{"compound": "Ru2Al3", "space_group": "I4/mmm", "system": "neutral Al vacancy (next to 9 Al and 5 Ru), 25-atom cell, Al-rich", "method": "SevenNet-0 (machine-learned potential)", "formation energy [eV]": 2.59}
{"compound": "ZrSSe", "space_group": "P3m1, No. 156", "method": "vdW-DF-C09", "volume [Å³ per atom]": 23.2}
{"compound": "MgAl₃B₈", "space_group": "P6/mmm, No. 191", "method": "DFT (PBE)", "bulk modulus [GPa]": 177}
{"compound": "zinc-blende InSb", "measured": "volume = 34.12 Å³/atom (diffraction)", "method": "DFT-LDA", "volume [Å³ per atom]": 34.0}
{"compound": "Hf₂CN", "space_group": "P3̄m1, No. 164", "system": "neutral vacant C site (Va(C)), supercell size: 36 atoms", "method": "DFT-LDA", "density of states within about 0.4 eV of the Fermi level [states/eV per atom]": 0.278}
{"compound": "TiSiN₂O", "space_group": "Cc, No. 9", "system": "(010) facet, film thickness 11.6 Å", "method": "rSCAN", "electron affinity [eV]": 3.33}
{"compound": "TiTaC₂", "space_group": "R3̄m, No. 166", "system": "(112̄0) facet, film thickness 6.2 Å", "method": "DFT (PBE)", "work function [eV]": 4.00}
{"compound": "HInO2", "space_group": "Pmn21", "system": "(100) surface, 6.7 Å film", "method": "HSE06@PBE", "ionization potential [eV]": 8.05}
{"compound": "TaS₂", "space_group": "R3̄m, No. 166", "system": "2D form, 2-layer slab", "measured": "TaS2 (P63/mmc): work function = 5.6 eV", "method": "vdW-DF2", "work function [eV]": 5.49}
{"compound": "ScBiSb₂Te₆", "system": "Cd substitutional on Sb (Cd(Sb)) (site 1 of 2) in a sheet, 1 in every 4 substituted", "method": "DFT (PBEsol)", "lattice constant a [Å]": 4.191, "lattice constant b [Å]": 7.359, "height between the outermost atoms [Å]": 7.224, "mean distance from the doped site to its 6 nearest neighbours [Å]": 3.015, "change in area per atom [%]": -0.735}
{"compound": "NbWO4", "space_group": "F222", "method": "r2SCAN meta-GGA", "remark": "doubtful: it includes the strain energy of another functional's geometry", "energy of mixing from NbO2 and WO2 in the I41/amd structure [meV/atom]": -7.067}
{"compound": "2H-PbI₂", "space_group": "P3̄m1, No. 164", "system": "2D form, layer count 1", "method": "DFT-LDA", "electron affinity [eV]": 3.88}